PdSb$_2$ (No. 58)
functional: DFT-PBEsol
resistivity at 300 K: 17.9 μΩ cm
expt.: PdSb2 (pyrite-type cubic, Pa-3): resistivity 75.9 μΩ cm (single crystal, 300 K, four-probe resistivity)

Sc$_4$In$_3$N$_7$ (No. 160), -1.5% uniaxial strain parallel to [0001]
functional: DD-r²SCANH
computed band gap: 2.00 eV

Hg$_3$Se$_2$Te (No. 156)
functional: PET-OMAD-S (machine-learned potential)
formation energy: -0.17 eV/atom

Zn$_5$InGe (No. 123)
functional: DFT-PBEsol
remark: without LO-TO splitting
highest zone-center phonon: 179 cm-1

MgPt$_2$Al (No. 139), in the MgPt$_2$In lattice
functional: optB88-vdW
density of states within about 0.2 eV of the Fermi level: 0.264 states/eV per atom
mean Fermi velocity: 9.574 10⁵ m/s

HfPtS$_4$ (No. 164), (0001)-plane biaxial strain: -1%
functional: DFT (LDA)
computed smallest direct gap: 1.030 eV

CoNiCu (No. 99)
functional: DFT-PBEsol
density of states within about 0.2 eV of the Fermi level: 1.061 states/eV per atom
spin polarisation near the Fermi level: -64.44 %
shear modulus (Hill average): 88.53 GPa
Young's modulus (Hill average): 232.8 GPa
elastic constant C11: 366.7 GPa
elastic constant C12: 102.4 GPa

Ga3AlNAs3 (Pmm2)
functional: DFT-HSE06
computed smallest direct gap: 0.803 eV

Y$_2$Si$_3$ (No. 44)
functional: DFT-r2SCAN
volume: 21.5 Å³/atom

BC8 Si
functional: DFT-r2SCAN
volume: 18.3 Å³/atom
expt.: volume 18.26 Å³/atom (diffraction)

KNaS2O5 (P21/m)
functional: DFT-r2SCAN
mean electronic relative permittivity: 2.257
long-wavelength refractive index (mean over directions): 1.502

TaNi2Si2 (I4/mmm)
functional: WC
remark: doubtful: it includes the strain energy of another functional's geometry
formation energy: -0.55 eV/atom

NiCuAl$_2$ (No. 156)
functional: EAM (force field)
remark: doubtful: it relaxed to a cell whose proportions differ from the given one's by over 8%; without LO-TO splitting
highest zone-center phonon: 298 cm-1

AlB$_2$P$_2$Sb (No. 156)
functional: SCAN
computed band gap: 0.64 eV

MgCdNb$_2$S$_7$ (No. 5)
functional: DFT-PBEsol
formation energy: -0.77 eV/atom

AuCuSn (No. 139)
functional: LDA (VWN)
density of states within about 0.2 eV of the Fermi level: 0.298 states/eV per atom

HfReS$_2$Te$_2$ (No. 156)
functional: DFT (LDA)
formation energy: -0.58 eV/atom

Al$_2$Te$_5$ (No. 87)
functional: r²SCANh
computed band gap: 1.92 eV

InGaAl2N4 (#111), under 2.5 GPa pressure
functional: DFT-HSE06
computed band gap: 3.22 eV

Ca$_3$SeC$_3$ (No. 65), under uniaxial strain of +1.5% in the [010] direction, other dimensions fixed
functional: DFT-HSE06
computed smallest direct gap: 1.071 eV
energy relative to the unstrained cell: 2.463 meV/atom
uniaxial stress, positive in tension: 2.459 GPa

TiMnRhGe (No. 216), (001)-plane biaxial strain: -1.6%
functional: DFT-HSE06
computed smallest direct gap: 1.403 eV
energy relative to the unstrained cell: 9.283 meV/atom
mean in-plane stress, positive in tension: -7.266 GPa

MoWTi2Si2Ge6 (C2, no. 5)
functional: GAM
remark: doubtful: it relaxed to a cell whose proportions differ from the given one's by over 8%
density of states within about 0.4 eV of the Fermi level: 0.463 states/eV per atom
energy of mixing from WTiSiGe3 and MoTiSiGe3 in the C2 structure: -0.365 meV/atom

GaAl$_2$SbP$_2$ (No. 8)
functional: MGGAC
computed band gap: 1.48 eV

SrMgAg2Zn2 (P-3m1)
functional: PET-OMAD-S (machine-learned potential)
elastic constant C44: 19.39 GPa
Poisson's ratio (Hill average): 0.298
longitudinal speed of sound in a polycrystal: 3.724 km/s
transverse speed of sound in a polycrystal: 1.996 km/s
elastic Debye temperature: 240.5 K

TiGeSi (No. 123), in the WGeSi lattice
functional: DFT-HSE06
density of states within about 0.2 eV of the Fermi level: 0.636 states/eV per atom

zinc-blende GeC
functional: GFN1-xTB (tight binding)
volume: 12.4 Å³/atom

LiCo2GaO4 (I-42m)
functional: TASK
remark: not the ground state
hole mass (harmonic mean over directions): 2.191 m_e
largest spin moment on one atom: 2.647 μB

fluorite CdF2 (Fm-3m)
functional: DFT-r2SCAN
lattice constant a: 5.404 Å
density: 6.332 g/cm³
mean distance to the nearest neighbour: 2.340 Å
shortest distance from Cd to its first shell of neighbours: 2.340 Å
longest distance from Cd to its first shell of neighbours: 2.340 Å
expt.: a = 5.39 Å (cF12), density 6.33 g/cm³ (298 K)

Sc2SeP (R-3m)
functional: SCAN+rVV10
remark: doubtful: it includes the strain energy of another functional's geometry
formation energy: -1.84 eV/atom

Na2AgAsS4 (I-4)
functional: DFT-PBEsol
remark: doubtful
mean electronic relative permittivity: 6.001
long-wavelength refractive index (mean over directions): 2.450

Mg$_3$Cd$_3$S$_4$Te$_2$ (No. 156)
functional: DFT-r2SCAN
formation energy: -1.02 eV/atom

SnSbTe3 (P21/m)
functional: r²SCAN+rVV10
volume: 32.4 Å³/atom